DFT results

optB88-vdW gives the (100) surface of Sr2TiSnO6 (P4/mbm) (5.7 Å film) an E_vac − E_CBM of 2.7 eV.
LDA gives the (11-20) surface of MgZn4S5 (R3m) (3.8 Å film) an E_vac − E_CBM of 3.5 eV.
WC predicts that the (110) cubic GaP surface (film thickness 11.7 Å) has an E_vac − E_CBM of 4.3 eV. Experiment gives the (110) surface of GaP (F-43m) an electron affinity of 3.74 eV ((110) face, photoemission ionisation energy less the band gap).
PBE+D4 gives the (100) CsRbGa₂S₄ surface (C2) (film thickness 14.1 Å) an E_vac − E_CBM of 2.2 eV.
HSE06 predicts that a sheet of GeCrTe3 has an E_vac − E_CBM of 4.2 eV.
r2SCAN gives the (112̄0) Ga₂NAs surface (P3m1) (film thickness 3.6 Å) an E_vac − E_CBM of 3.2 eV.
r2SCAN gives the (11-20) surface of Sn2GeSi (P3m1) (6.3 Å film, hydrogen-capped) an E_vac − E_CBM of 3.3 eV.
PBE gives the (110) BeZnSe₂ surface (I4̄2d) (film thickness 3.9 Å) an E_vac − E_CBM of 3.0 eV.
r2SCAN predicts that the (010) BaAg₂SnS₄ surface (I222) (film thickness 10.7 Å) has an E_vac − E_CBM of 4.0 eV.
HSEsol gives the (100) InGa₂As₃ surface (Imm2) (film thickness 6.1 Å) an E_vac − E_CBM of 4.6 eV.
PBE gives the (100) Bi₂Se₃ surface (Pnma) (film thickness 11.7 Å) an E_vac − E_CBM of 4.6 eV.
r2SCAN+rVV10 predicts that a 2D form of AlCl₃ (C2/m) (N = 4 layers) has an E_vac − E_CBM of 2.2 eV.
PBEsol+D3(BJ) gives a sheet of BiTeI (P3m1) (3 layers) (remark: doubtful) an E_vac − E_CBM of 5.0 eV.
optB86b-vdW predicts that a 2D form of ordered In₀.₅Ga₀.₅Se (P3m1) (N = 4 layers) (remark: doubtful) has an E_vac − E_CBM of 5.2 eV.
revPBE gives the (100) ordered Si₀.₅Ge₀.₅O₂ surface (Cmmm) (film thickness 9.2 Å) an E_vac − E_CBM of 5.3 eV.
MS2 gives the (110) zinc blende InSb surface (film thickness 6.9 Å) an E_vac − E_CBM of 4.5 eV. When it is measured, the electron affinity is 4.59 eV (single crystal, (110) face, photoelectric threshold minus gap).